First-principles data

When Ga (R-3m) (at 2 GPa) is calculated with PET-OMat-S (machine-learned potential), the volume is 21.9 Å³ per atom. As measured, Ga (Cmcm) at ambient pressure has a volume of 18.68 Å³/atom (257 K, diffraction).

When cubic perovskite BaZrO₃ (applied [110]–[001] shear of +4.5%) is calculated with HSE06 hybrid DFT, the theoretical band gap is 4.43 eV. When unstrained BaZrO3 (Pm-3m) is measured, the band gap is 4.93 eV (powder, diffuse reflectance).

We ran PET-OMAD-S (machine-learned potential) on MgCdZn₂Te₃S (Cm) and found that its volume is 28.2 Å³ per atom.

We ran DFT (PBEsol) on In₂NP (P3m1) (pressurized to 0.5 GPa) and found that its lowest zone-center optical phonon frequency (negative if imaginary) is 30.02 cm⁻¹.

When SrMg₃La₂ (P4/mmm) is calculated with r2SCAN meta-GGA, the average DOS within approximately ±0.2 eV of the Fermi level is 0.865 states/eV per atom, the Drude plasma energy ħω_p averaged over directions is 2.687 eV, the basal-plane Drude plasma energy ħω_p is 2.827 eV, the Drude ħω_p (c-axis component) is 2.383 eV, the directionally averaged resistivity–mean free path product is 24.88 10⁻¹⁶ Ω m² and the ab-plane ρ × λ is 23.09 10⁻¹⁶ Ω m².

We ran HSE06 hybrid DFT on Al₃NPAs (P3m1) (remark: doubtful: the gap is so narrow that the bands may be inverted) and found that its harmonic average of the effective mass of holes over crystal directions is 0.278 m₀.

We ran PET-OMat-S (machine-learned potential) on Li₂CuBi (F-43m) and found that its volume is 17.4 Å³ per atom.

We ran r²SCAN+rVV10 on Sn₂PtS₃Se₃ (P3m1) and found that its formation enthalpy is -0.49 eV atom⁻¹.

When Zn₂SeTe (P3m1) is calculated with Stillinger-Weber (force field), the volume is 25.6 Å³ per atom.

When CaMgO₂ (Pmmn) ((001) in-plane biaxial strain of +2.4%) is calculated with PET-MAD-S 1.6 (machine-learned potential), the volume is 12.0 Å³ per atom.

We ran PET-OMat-S+D3(BJ) (machine-learned potential) on ScBi₃Se₆ (R3m) and found that its formation enthalpy is -0.70 eV atom⁻¹.

When SrS₃ (P-42₁m) is calculated with HSE06 hybrid DFT, the volume is 22.5 Å³ per atom.

We ran DFT (PBEsol) on MgH4O2I2 (C2/m) and found that its effective mass of electrons is 0.32 m₀.

We ran DFT (PBEsol) on Ge₅Si (P2₁) and found that its volume is 20.0 Å³ per atom.

We ran OFR2 on Pd₇Cu (Fm-3m) and found that its theoretical band gap is 0.00 eV.

When Hf4TiS6Se4 (P3m1) (+0.5% uniaxial strain along [1-100]) is calculated with HSE06+D3(BJ), the volume is 21.6 Å³ per atom.